| Formula | Space group | Theory | Remark | Cell volume per atom [Å^3/atom] | measured |
|---|---|---|---|---|---|
| NaLuS2 | R-3m | DFT-HSE06 | - | 22.1 | volume = 21.69 Å³/atom (300 K, diffraction) |
| 1T-CrTe<sub>2</sub> | P-3m1 | PBE+U | - | 27.2 | - |
| Ag<sub>2</sub>Nb(S<sub>2</sub>)(P<sub>2</sub>S<sub>6</sub>) | Pnma | vdW-DF2 | - | 23.8 | volume = 20.92 Å³/atom (diffraction) |
| fluorite UO<sub>2</sub> | - | PET-OMATPES (a learned potential that was trained on r²SCAN), at its own relaxed structure and not DFT's | - | 13.5 | volume = 13.63 Å³/atom (diffraction) |
| CsSmCdSe<sub>3</sub> | Cmcm | optB86b-vdW | - | 31.7 | volume = 31.66 Å³/atom (153 K, diffraction) |
| delta-MoN | P6<sub>3</sub>mc | SCAN | - | 10.0 | volume = 10.01 Å³/atom (diffraction) |
| Tl3CuNb2Se12 | P21/c | DFT-r2SCAN | - | 27.7 | volume = 26.09 Å³/atom (175 K, diffraction) |
| delta-AuSn | - | HSEsol | - | 22.4 | volume = 22.35 Å³/atom (diffraction) |
| lime (CaO) | - | LAK | - | 14.0 | volume = 13.97 Å³/atom (293 K, diffraction) |
| FeGe<sub>2</sub> | I4/mcm | B3LYP | - | 15.6 | - |
| Re2O7 | P212121 | BEEF-vdW | - | 16.3 | volume = 14.38 Å³/atom (diffraction) |
| MoBr3 | Pmmn | RPBE | it relaxed far from the starting structure | 44.9 | volume = 28.53 Å³/atom (diffraction) |
| NaH | Fm-3m | OFR2 | - | 13.5 | volume = 14.53 Å³/atom (diffraction) |
| Ba<sub>2</sub>B<sub>10</sub>O<sub>17</sub> | P-1 | SCAN | - | 10.6 | volume = 10.64 Å³/atom (296 K, diffraction) |
| InSb<sub>2</sub>Se<sub>4</sub>Br | C2/m | DFT-r2SCAN | - | 28.8 | volume = 27.35 Å³/atom (293 K, diffraction) |
| zinc-blende ZnS | F-43m | PET-MAD (a learned potential that was trained on r²SCAN), at its own relaxed structure and not DFT's | - | 19.6 | volume = 19.09 Å³/atom (diffraction) |